Calculated properties

Within PBE+D3(BJ), S$_{6}$SnW$_{2}$ (space group No. 156) is found to have a formation energy of -0.61 eV/atom.
ordered In$_{0.75}$Ga$_{0.25}$Se (space group No. 156) (+1% axial strain in the [11$\bar{2}$0] direction) was studied in PBE+D3(BJ), where its atomic volume equals 28.2 A^3/atom.
N$_{2}$Ru$_{2}$TiW (space group No. 99) was studied in revPBE, where its theoretical band gap E$_{g}$ equals 0.00 eV.
LaLuO$_{3}$ (space group No. 156) was studied in GGA-PBEsol, where its atomic volume equals 14.3 A^3/atom.
Within MACE-MPA-0 (machine-learned potential), AlCoPtTi (space group No. 99) (remark: without LO-TO splitting) is found to have an ω$_{max}$(Γ) of 344 cm-1.
Within SevenNet-0 (machine-learned potential), BaNaNbO$_{6}$Zr (space group No. 216) is found to have a formation energy of -2.85 eV/atom.
Within optB86b-vdW, Nb$_{2}$O$_{10}$TaV (space group No. 6) (remark: doubtful: it includes the strain energy of another functional's geometry) is found to have a formation energy of -2.78 eV/atom.
Within MACE-MPA-0 (machine-learned potential), W4GeSi7 (space group Amm2) is found to have a bulk modulus K of 294 GPa.
24R-CSi (biaxial ε$_{∥}$ = +1.6%, (10$\bar{1}$0) plane) was studied in GGA-PBE, where its theoretical band gap E$_{g}$ equals 1.53 eV. Experimentally, unstrained CSi (24R, R3m) has a band gap of 2.73 eV (indirect, exciton energy gap, free-exciton binding energy not added, low temperature, optical absorption and luminescence).
Within r²SCAN, Hf3ZrO8 (space group Amm2) is found to have a maximum first-shell bond length around hafnium of 2.055 Å.
Within PET-MAD-S 1.6 (machine-learned potential), C$_{7}$NbTa$_{6}$ (space group No. 166) is found to have a C44 of 203.0 GPa, a VRH Poisson's ratio of 0.267, an isotropic aggregate V$_{P}$ of 5.667 km/s, a polycrystalline transverse sound velocity of 3.196 km/s and a Debye temperature (elastic) of 474.0 K.
Within LDA, GeSi$_{2}$ (space group No. 44) (biaxial ε$_{∥}$ = +0.8%, (001) plane) (remark: without LO-TO splitting) is found to have an ω$_{max}$(Γ) of 484 cm-1.
As$_{2}$Ca$_{2}$OSr$_{2}$ (space group No. 44) was studied in HSE06@PBE, where its theoretical band gap E$_{g}$ equals 1.91 eV.
Within r²SCAN, Sn3GeO8 (space group C2/m) is found to have a directional harmonic mean hole mass ⟨1/m$_{h}$*⟩⁻¹ of 1.454 m_0.
Within GGA-PBEsol, rocksalt PbSe (space group No. 225) is found to have an atomic volume of 28.4 A^3/atom. Experiment gives it a volume of 28.45 Å³/atom (120 K, diffraction).
Within PET-OMAD-S (machine-learned potential), CsPbI2Br perovskite (space group P4/mmm) is found to have a formation energy of -1.21 eV/atom.